DFT-r2SCAN predicts that a neutral vacancy on the H sublattice in fluorite-type TiH₂ (periodic cell with 48 atoms) has a mean outward NN displacement Δr around the defect of -0.034 angstrom and a maximum host-atom displacement of 0.034 angstrom. DFT-r2SCAN predicts that tetragonal Sr₂TiNbO₆ (space group #123) has an a of 5.618 angstrom and a unit-cell parameter c of 3.982 angstrom. HSE06@PBE gives a (0 1 0)-oriented surface of orthorhombic In₂AlP₃ (space group #44) (6.1 Å thin film) a theoretical bandgap energy of 1.2 eV. DFT-r2SCAN gives a (0 1 0)-oriented surface of hexagonal ordered TiSi₀.₅Ge₀.₅ (space group #187) (7.0 Å thin film) a vacuum work function of 3.4 eV. DFT-PBE gives half-Heusler NbFeSb an a of 5.954 angstrom, a mass density of 8.514 g/cc, an average distance from each atom to its closest neighbor of 2.578 angstrom and a closest atom–atom distance of 2.578 angstrom. Experiment gives it a = 5.95 Å (half-Heusler, ceramic). DFT-PBEsol predicts that a (1 0 0)-oriented surface of tetragonal AuTlSe₂ (space group #119) (5.5 Å thin film) has a density of states within about 0.2 eV of the Fermi energy of 0.717 states/eV per atom. DFT (LDA) gives Ni substituting for Cu in CaCuP (space group P63/mmc) (1 in 8) a density of states within about 0.4 eV of the Fermi energy of 0.162 states/eV per atom. PBE+D3(BJ) gives orthorhombic Sb₂SeSI₂ (space group #26) (remark: doubtful) a harmonic average of the effective mass of holes over crystal directions of 0.793 mₑ. DFT-PBE predicts that the (11-20) surface of CdBeSeTe (space group P3m1) (8.3 Å film) has a theoretical minimum vertical band gap of 1.827 eV. DFT-PBEsol gives orthorhombic NiSi (space group #59) an a of 2.972 angstrom, a unit-cell edge length b of 3.259 angstrom, a unit-cell parameter c of 4.690 angstrom, a mass density of 6.345 g/cc, an average distance from each atom to its closest neighbor of 2.340 angstrom and a closest atom–atom distance of 2.340 angstrom. Experiment gives it a = 3.027 Å (powder XRD, on the paper's own axes). Experiment gives NiSi (B31 (MnP type), Pnma) a density of 5.86 g/cm³. DFT-PBEsol gives the (010) surface of AlBN2 (space group Cm) (5.4 Å film) an E_vac − E_VBM of 5.1 eV. B3LYP predicts that orthorhombic ordered Sc₀.₇₅In₀.₂₅N (space group #47) has a theoretical bandgap energy of 2.1 eV. DFT-PBEsol gives the (11-20) surface of HfNbC2 (space group R-3m) (9.7 Å film) a vacuum work function of 3.7 eV. PET-MAD-S 1.6 (machine-learned potential) predicts that an As atom occupying a Ge lattice site in monoclinic GeSi₆C (space group #6) (1 of 4 replaced) has an energy of substitution of 0.2 eV. DFT-PBEsol gives a (1 1 0)-oriented surface of tetragonal CoNi₂Cu₂ (space group #139) (3.5 Å thin film) a net spin moment of 0.6 Bohr magnetons per atom. DFT-r2SCAN gives a sheet of 2H-WSSe (space group P63mc) (2 layers) (remark: doubtful) a CBM depth below vacuum of 4.8 eV.